{"compound": "TlGaTeSe", "space_group": "Amm2, orthorhombic", "method": "r2SCAN", "remark": "doubtful: it includes the strain energy of another functional's geometry", "energy of formation [eV per atom]": -0.55}
{"compound": "ZrSi2N4", "space_group": "P2_1/m, monoclinic", "system": "keeping the GeSi2N4 lattice", "method": "PBEsol", "mean distance to the nearest neighbour [Å]": 1.751, "mean distance from the Zr site to its 4 nearest neighbours [Å]": 2.011}
{"compound": "ordered K0.5Li0.5NbO3", "space_group": "R3, rhombohedral", "method": "PBE", "remark": "doubtful: it includes the strain energy of another functional's geometry", "energy of formation [eV per atom]": -2.48}
{"compound": "SnSi4C5", "space_group": "R3m", "method": "HSE06+D3(BJ)-ATM", "calculated smallest direct gap [eV]": 2.955}
{"compound": "ordered W0.5Mo0.5Te2", "space_group": "P-3m1, trigonal", "system": "biaxially strained by +1.5% in the (0001) plane, cell otherwise fixed", "method": "LDA", "calculated smallest direct gap [eV]": 0.764}
{"compound": "ordered Mg0.5Cd0.5Sn4Se5", "space_group": "P3m1, trigonal", "method": "r2SCAN", "density [g/cm³]": 4.819, "mean distance to the nearest neighbour [Å]": 2.844, "lattice constant a [Å]": 5.010, "lattice constant c [Å]": 29.74, "mean distance from the Sn site to its 4 nearest neighbours [Å]": 2.900}
{"compound": "Al5InN6", "space_group": "P4/mmm", "method": "r2SCAN", "hole mass (harmonic mean over directions) [m_e]": 0.449}
{"compound": "ZrTiVN3", "space_group": "P3m1", "method": "WC", "density of states within about 0.2 eV of the Fermi level [states/eV per atom]": 0.491}
{"compound": "Pb2TiSnO6", "space_group": "P4/mmm, tetragonal", "method": "PBEsol", "remark": "doubtful: it includes the strain energy of another functional's geometry", "energy of formation [eV per atom]": -1.79}
{"compound": "GaAlCO", "space_group": "P63mc", "method": "PBEsol", "elastic Debye temperature [K]": 654.1}
{"compound": "In5GaSbPAs4", "space_group": "Pm, monoclinic", "method": "PBEsol", "volume [Å³ per atom]": 28.3}
{"compound": "Rb3Cl2Br", "space_group": "P-3m1, trigonal", "method": "PET-OMat-S (machine-learned potential)", "shear modulus (Hill average) [GPa]": 7.02, "Young's modulus (Hill average) [GPa]": 18.24, "elastic constant C11 [GPa]": 25.07, "elastic constant C12 [GPa]": 9.25, "elastic constant C13 [GPa]": 12.87, "elastic constant C33 [GPa]": 17.35}
{"compound": "HfFeSe", "space_group": "F-43m, cubic", "method": "PBE", "calculated band gap [eV]": 0.00}
{"compound": "6H-SiC", "space_group": "P6_3mc, hexagonal", "system": "P63mc configuration 2 prior to optimization", "method": "PBEsol", "energy relative to the R3m structure [meV/atom]": -0.26}
{"compound": "hexagonal BaVS3", "space_group": "P63/mmc", "method": "PBE", "lattice constant a [Å]": 6.724, "lattice constant c [Å]": 5.708, "density [g/cm³]": 4.226, "mean distance to the nearest neighbour [Å]": 2.574, "experiment": "a = 6.728, c = 5.626 Å (diffraction), density 4.28 g/cm³ (hexagonal, X-ray diffraction)"}
{"compound": "GeBi4Te7", "space_group": "P-3m1", "system": "at 4 GPa", "method": "rev-vdW-DF2", "remark": "doubtful", "mean electron mass [electron masses]": 0.10, "experiment": "GeBi4Te7 (P-3m1): electron mass 0.27 m_e (298 K, conductivity mass, strongly degenerate n-type, plasma-edge reflectivity)"}